Computed values

Task: estimate the r²SCAN result for delta-Al3Ni2.
Answer: electric field gradient Vzz at Ni -0.20 ×10²¹ V/m², ηQ(Ni) 0.00, unsigned quadrupole coupling constant (QCC) of Ni 0.794 MHz and highest Ni NQR frequency 0.397 MHz

Task: estimate the r²SCAN result for trigonal Ag3Pd2Ca4 (space group P-3m1).
Answer: volume-normalised absorption cross-section of a small spherical particle in water over 400–700 nm 40 μm²/μm³ and volume-normalised absorption cross-section of a small spherical particle in water over 700–1350 nm 5.2 μm²/μm³

Task: estimate the r2SCAN+rVV10 result for Ni2In-type Rb2S.
Answer: in-plane electron effective mass m*ab 0.30 m₀ and electron effective mass along the c axis 0.33 m₀

Q: What does HSE06 give for trigonal PaLiNaCl6 (space group P-31c)?
A: The theoretical Eg (direct) is 3.43 eV.

Q: What does r2SCAN+rVV10 give for orthorhombic SiH2S (space group Pmmn)?
A: The V/N is 15.9 Å3/atom.

Task: estimate the r²SCAN result for tetragonal FeLaGeN (space group P4/nmm) (remark: metallic, and in good metals electrons carry most of the heat).
Answer: Pugh's ductility index (B/G) 1.94, compressional wave velocity 5.36 km/s, transverse sound velocity 2.96 km/s, average acoustic velocity 3.30 km/s, Debye temperature 387 K and minimum lattice thermal conductivity 0.97 W/(m·K)

Q: What does r²SCAN give for orthorhombic ZnNiLa (space group Pnma)?
A: The V/N is 19.4 Å3/atom.

Task: estimate the r2SCAN+rVV10 result for CaIn4SnSe8 (space group R3m).
Answer: lightness in the CIE L*a*b* color space 59, colour parameter a* 0.00, color parameter b* -6 and colour coordinate C* (CIELAB) 6

Task: estimate the r²SCAN result for monoclinic In4Au3 (space group C2/m).
Answer: bulk elastic modulus 80 GPa

Task: estimate the r2SCAN+rVV10 result for monoclinic C3H9Cl2CuNO2 (space group P21/c).
Answer: E_above_hull 152 meV/atom, cohesive energy of the solid 3.95 eV/atom and mass per unit volume 1.99 g/cm³

Q: What does r²SCAN give for monoclinic Zn11CuLa (space group C2/m)?
A: The free-carrier plasma energy without interband screening is 5.31 eV, the lowest principal unscreened plasma frequency is 4.46 eV, the lowest plasmon frequency is 12.36 eV, the LSPR quality factor −ε′/ε″ (λ = 633 nm) is 0.31, the solar absorptivity of the opaque material is 29 % and the T_vis of a 10 nm film is 12 %.

Q: What does r2SCAN with spin–orbit coupling give for triclinic C20H14N2 (space group P-1)?
A: The valence-band spin-splitting energy is 0.00 meV, the linear-in-k valence-band spin-splitting parameter is 0.00 eV Å, the energy separation of the spin-split conduction bands is 0.00 meV and the coefficient α of the linear-in-k spin splitting in the conduction band is 0.00 eV Å.

Task: estimate the r2SCAN shifted to the HSE06 gap result for γ-BiB3O6 (space group P21/c).
Answer: long-wavelength refractive index 1.96, high-frequency relative permittivity 3.85, optical constant n at 589 nm 2.00, birefringence Δn at long wavelengths 0.047, double refraction for 589 nm light 0.050 and Abbe number Vd 40
Experiment gives BiB3O6 (C2) a refractive index of 1.784 (single crystal, at 1064 nm, middle principal value, 298 K). Experiment gives BiB3O6 (monoclinic, C2) an electronic permittivity of 3.3 (single crystal, along c, 300 K, polarized IR reflectivity).

Q: What does r²SCAN give for orthorhombic Ga2PdSc (space group Pnma)?
A: The density of states at the Fermi level is 0.36 per eV per atom.

Q: What does r²SCAN give for tetragonal Zn2Pt3Mo (space group P4/mmm)?
A: The bandgap calculated with spin–orbit coupling (SOC) is 0.00 eV.

Task: estimate the r2SCAN shifted to the HSE06 gap result for LiMg2ScS4 (space group P2/m).
Answer: long-wavelength refractive index 2.37, high-frequency relative permittivity 5.62, optical constant n at 589 nm 2.50, birefringence Δn at long wavelengths 0.094, double refraction for 589 nm light 0.122 and E_onset (direct absorption, α = 1/μm) 2.88 eV

Q: What does r²SCAN give for triclinic NiCu2PSe4 (space group P1)?
A: The electric field gradient Vzz at Ni is 14.9 ×10²¹ V/m², the ηQ(Ni) is 0.39, the unsigned quadrupole coupling constant (QCC) of Ni is 58.3 MHz, the highest Ni NQR frequency is 29.9 MHz, the electric field gradient Vzz at P is 0.47 ×10²¹ V/m² and the ηQ(P) is 0.34.

Q: What does r2SCAN+rVV10 give for monoclinic Zn6Eu11As12 (space group C2/m)?
A: The Drude plasma frequency is 0.70 eV, the square root of the mean-square Fermi velocity is 1.57 ×10⁵ m/s, the ρ0 × λ is 179 ×10⁻¹⁶ Ω m², the smallest intraband plasma frequency is 0.53 eV, the Drude plasma energy (maximum over directions) is 0.86 eV and the resistivity–mean free path product along the best axis is 129 ×10⁻¹⁶ Ω m².

Task: estimate the r²SCAN result for hexagonal CoMg2Ge (space group P63/mmc) (remark: metallic, and in good metals electrons carry most of the heat).
Answer: Pugh's ductility index (B/G) 1.37, compressional wave velocity 5.97 km/s, transverse sound velocity 3.63 km/s, average acoustic velocity 4.01 km/s, Debye temperature 472 K and minimum lattice thermal conductivity 1.2 W/(m·K)

Task: estimate the r²SCAN result for orthorhombic In7Ni5La (space group Imm2).
Answer: volume-normalised absorption cross-section of a small spherical particle in water over 400–700 nm 13 μm²/μm³ and volume-normalised absorption cross-section of a small spherical particle in water over 700–1350 nm 5.5 μm²/μm³

Q: What does r²SCAN give for orthorhombic Ni7Nd2P4 (space group Pmn21)?
A: The Drude plasma frequency is 1.97 eV, the square root of the mean-square Fermi velocity is 1.84 ×10⁵ m/s, the ρ0 × λ is 25.6 ×10⁻¹⁶ Ω m², the smallest intraband plasma frequency is 1.61 eV, the Drude plasma energy (maximum over directions) is 2.24 eV and the resistivity–mean free path product along the best axis is 20.1 ×10⁻¹⁶ Ω m².

Task: estimate the r²SCAN result for orthorhombic Zn2Sr (space group Imma).
Answer: volume-normalised absorption cross-section of a small spherical particle in water over 400–700 nm 21 μm²/μm³ and volume-normalised absorption cross-section of a small spherical particle in water over 700–1350 nm 6.3 μm²/μm³

Q: What does r²SCAN give for monoclinic CuBiSrS3 (space group P21/m)?
A: The b-axis hole mass mh,b is 0.54 m₀.

Task: estimate the r²SCAN result for PtCrPaO6 (space group P-31c).
Answer: in-plane electron effective mass m*ab 2.6 m₀ and electron effective mass along the c axis 1.7 m₀